Calculated properties

PBEsol predicts that CaSrSb$_{4}$O$_{12}$ (#162) has an orientationally averaged effective hole mass (harmonic average) of 3.443 m₀.
HSE06@PBE predicts that ordered GaSe$_{0.5}$S$_{0.5}$ (#187) (P$\bar{6}$m2 site ordering, fraction of unlike pairs = 33%) has a theoretical bandgap of 1.76 eV.
r2SCAN gives Mg$_{2}$KRbF$_{6}$ (#225) (remark: doubtful) an orientationally averaged effective hole mass (harmonic average) of 2.526 m₀.
HSE06@PBE gives MgZn3O4 (P3m1) (-2% biaxial strain in the (0001) plane) a theoretical bandgap of 2.99 eV. When Mg0.25Zn0.75O (alloy, wurtzite, P63mc) is measured, the band gap is 3.8 eV (film, 300 K, optical absorption).